{"formula": "PbBeGe2P4", "sg": "I-4, no. 82", "case": "on the lattice of BeCdGe2P4", "xc": "DFT-HSE06", "theoretical band-gap energy [eV]": 0.0}
{"formula": "TeS", "sg": "P1, no. 1", "case": "-2% biaxial strain in the (001) plane", "xc": "DFT-r2SCAN", "remark": "doubtful: it relaxed to a cell whose proportions differ from the given one's by over 8%", "theoretical band-gap energy [eV]": 1.2}
{"formula": "Sc3AgAl3Ge2 (scandium silver aluminum germanide)", "sg": "P-62m, no. 189", "xc": "DFT-HSE06", "theoretical band-gap energy [eV]": 0.0}
{"formula": "Al3Cu2CoCa3Sr3", "sg": "Cm, no. 8", "xc": "DFT-HSE06", "theoretical band-gap energy [eV]": 0.0}
{"formula": "tetragonal VLaO4", "xc": "DD-r²SCANH", "theoretical band-gap energy [eV]": 5.7, "experiment": "VLaO4 (P21/c): optical gap 3.4 eV (roughly, from a Tauc plot that assumes an indirect gap, at room temperature, by diffuse reflectance, on a polycrystal)"}
{"formula": "Mg2SiO4", "sg": "Fd-3m, no. 227", "case": "-3.6% biaxial strain in the (001) plane", "xc": "PBE0-1/3", "theoretical band-gap energy [eV]": 9.1, "experiment": "unstrained Mg2SiO4 (forsterite, Pnma): optical gap 7.5 eV (single crystal, onset of absorption, possibly excitonic, band gap may be higher, optical transmission)"}
{"formula": "LaNbO4 (lanthanum niobium oxide)", "sg": "P2/c, no. 13", "xc": "DFT-HSE06", "theoretical band-gap energy [eV]": 4.9, "experiment": "LaNbO4 (monoclinic fergusonite, C2/c): band gap 4.35 eV (powder, UV-vis diffuse reflectance)"}
{"formula": "intermetallic Zr4CuZn", "sg": "P4/mmm, no. 123", "xc": "DFT-PBEsol", "theoretical band-gap energy [eV]": 0.0}